First-principles data

r2SCAN meta-GGA predicts that Al3PAsSb [C222_1] has a lowest Γ-point phonon frequency excluding acoustic modes (imaginary reported as negative) of 82.09 cm⁻¹, an average κL at 300 K of 33.40 W/m-K and a mean κ_lat of the monoisotopic crystal at T = 300 K of 33.84 W/m-K.
HSE06 hybrid DFT predicts that CaMnRhP2 [I-4m2] (+1% uniaxial strain along [100]) has a calculated band gap Eg of 0.0 eV.
DFT-LDA predicts that NbSi4C5 [P3m1] has a density of states within about 0.2 eV of the Fermi energy of 0.339 states/eV per atom.
GGA-PBEsol gives ScPdSi [P6_3/mmc] (in the unit cell of LaPdSi) a c-axis resistivity scaling figure of merit (ρ0λ) of 20.10 10⁻¹⁶ Ω m².
GGA-PBEsol predicts that NiAu7 [Fm-3m] has a compression modulus of 179 GPa.
GGA-PBEsol gives bct indium metal a density of states within about 0.2 eV of the Fermi energy of 0.411 states/eV per atom, a ⟨vF⟩ of 16.06 10⁵ m/s, a G_Hill of 7.78 GPa, a Young's modulus (Voigt–Reuss–Hill average) of 22.08 GPa, a second-order elastic constant C11 of 67.46 GPa and a second-order elastic constant C12 of 28.48 GPa. In experiments on In (I4/mmm), the shear modulus is 3.68 GPa (A6), the Young's modulus is 12.7 GPa, the C11 is 45.1 GPa (bct, single crystal, 300 K) and the C12 is 39.4 GPa (tetragonal, single crystal, 300 K, adiabatic).
HSEsol gives dihafnium silicide [I4/mcm] ((001) biaxial strain, ε = +2.4%) (remark: doubtful) a density of states within about 0.2 eV of the Fermi energy of 0.316 states/eV per atom.
HSE06 hybrid DFT predicts that MgScCu2 [Fm-3m] has a ΔEf of -0.2 eV atom⁻¹.
MS0 gives Ag3TiF7 [Cm] a calculated band gap Eg of 2.0 eV.
PBEsol+SOC gives TiRhSn [P6_3/mmc] (in the unit cell of TiRhGe) a density of states within about 0.2 eV of the Fermi energy of 0.614 states/eV per atom.
M06-SX gives La2PbSnO6 [R-3] a calculated band gap Eg of 3.6 eV.
DFT-LDA predicts that La4PdPtSi6 [C2] (remark: doubtful: it includes the strain energy of another functional's geometry) has a ΔEf of -0.9 eV atom⁻¹.
HSE06 hybrid DFT predicts that MgTiN2 [R-3m] (at p = 3 GPa) has a calculated direct band gap of 2.608 eV.
optPBE-vdW predicts that V3S5Se [P3m1] has a ΔEf of -1.0 eV atom⁻¹.
HSE06 hybrid DFT gives NbMo [Cmm2] (remark: doubtful: it includes the strain energy of another functional's geometry) a ΔEf of -0.1 eV atom⁻¹.
r2SCAN meta-GGA predicts that CsAuO2 [C2/m] has a ΔEf of -0.8 eV atom⁻¹.
MS-PBEl gives YPt3P [P4mm] a V/N of 17 A^3/atom.
r2SCAN meta-GGA gives NbNiGe [P4/nmm] a density of states within about 0.2 eV of the Fermi energy of 0.812 states/eV per atom, a direction-averaged ωp of 3.740 eV, an ab-plane unscreened plasma frequency of 3.059 eV, a free-carrier plasma energy in the c direction of 4.821 eV, a ⟨ρλ⟩ (orientational average) of 11.99 10⁻¹⁶ Ω m² and a product of resistivity and electron mean free path in the ab plane of 17.14 10⁻¹⁶ Ω m².
r2SCAN meta-GGA gives MnRh2Al3 [P4/mmm] ((110) biaxial strain, ε = +2%) a lattice parameter along the a axis of 2.935 Å, a c lattice constant of 9.560 Å, a calculated density of 6.891 g/cm³, a mean nearest-neighbor separation of 2.575 Å, a shortest center-to-vertex distance in the Mn coordination polyhedron of 2.649 Å and a maximum first-shell Mn–neighbour separation r_max of 2.701 Å.
optB88-vdW predicts that Zr2MoS6 [C2/m] has a total magnetic moment per atom of 0.2 μB/atom.
GGA-PBEsol gives Zr2NiSb [Amm2] a V/N of 19 A^3/atom.
MACE-MPA-0+D3(BJ) (machine-learned potential) predicts that Ba2LuO3Br [P4/nmm] has a second-order elastic constant C44 of 24.14 GPa, a ν_VRH of 0.287, a longitudinal sound velocity vl (polycrystalline) of 3.993 km s⁻¹, a transverse acoustic velocity vT in polycrystalline form of 2.181 km s⁻¹ and a Debye temperature (elastic) of 262.8 K.
LAK gives Zr2Co [I4/mmm] a total magnetic moment per atom of 0.5 μB/atom.
r²SCAN+D3(BJ)-ATM predicts that Sc5AgSe8 [F-43m] has a ΔEf of -1.7 eV atom⁻¹.
r²SCANh predicts that aluminium monotelluride [R-3m] ((0001) biaxial strain, ε = -0.75%) has a calculated direct band gap of 2.699 eV.
WC gives Ti3N [R-3c] a density of states within about 0.2 eV of the Fermi energy of 0.814 states/eV per atom.
DFT-LDA predicts that Li2BaTiO4 [I-42m] (remark: doubtful: it includes the strain energy of another functional's geometry) has a ΔEf of -2.9 eV atom⁻¹.
SevenNet-0 (machine-learned potential) gives MgLa2SiO6 [I4/m] a ΔEf of -3.2 eV atom⁻¹.
DFT-LDA predicts that Hf2N2Se [P63/mmc] has a ΔEf of -1.9 eV atom⁻¹.
r2SCAN meta-GGA gives CsZn2BO3Cl2 [R32] ((0001) biaxial strain, ε = -1%) a lowest Γ-point phonon frequency excluding acoustic modes (imaginary reported as negative) of 33.14 cm⁻¹.
GGA-PBEsol gives Sn8GeSi [I-4] a ΔEf of 0.0 eV atom⁻¹.
PET-MAD-S 1.6+D3(BJ) (machine-learned potential) gives HgZnSi2P4 [I-4] a second-order elastic constant C44 of 62.70 GPa, a ν_VRH of 0.263, a longitudinal sound velocity vl (polycrystalline) of 5.602 km s⁻¹, a transverse acoustic velocity vT in polycrystalline form of 3.176 km s⁻¹ and a Debye temperature (elastic) of 389.5 K.